1. hafnon (HfSiO4), under an applied pressure of 12 GPa: GGA-PBEsol (remark: without LO-TO splitting) top zone-centre optical mode 1080 cm-1; vs measured: HfSiO4 (I41/amd) at ambient pressure: highest zone-centre phonon 1018 cm⁻¹ (Raman spectroscopy)